DFT results

LDA run on CdMg2O6Sn3 in P4mm finished: theoretical VBM–CBM gap = 0.50 eV
rev-vdW-DF2 run on HgPbS2 in Amm2 finished: theoretical VBM–CBM gap = 0.00 eV
GW (G₀W₀@LDA) run on zinc-blende SeZn, (111)-plane biaxial strain: -1% finished: theoretical VBM–CBM gap = 1.86 eV [measured: unstrained SeZn (zincblende, F-43m): band gap = 2.7 eV (298 K)]
RPBE run on F4MgMn in Cmmm, uniaxial [010] strain of +3%, laterally clamped finished: theoretical VBM–CBM gap = 2.84 eV
HSE06@PBE run on CsCl-type CsI in Pm-3m finished: theoretical VBM–CBM gap = 4.57 eV [measured: band gap = 6.1 eV (CsCl type, mostly low-temperature values)]
HSE06@PBE run on ordered Ga0.25Al0.75N in P-4m2, (110)-plane biaxial strain: -2.4% finished: theoretical VBM–CBM gap = 4.40 eV [measured: Ga0.25Al0.75N (alloy, wurtzite, P63mc): band gap = 5.25 eV (film, 300 K, deep-UV photoluminescence)]
GW (G₀W₀@PBE) run on AlLiO2 in P3m1 finished: theoretical VBM–CBM gap = 4.17 eV
GW (G₀W₀@PBE) run on InAl3PAs3 in Pm, -2.4% uniaxial strain along [001] finished: theoretical VBM–CBM gap = 1.76 eV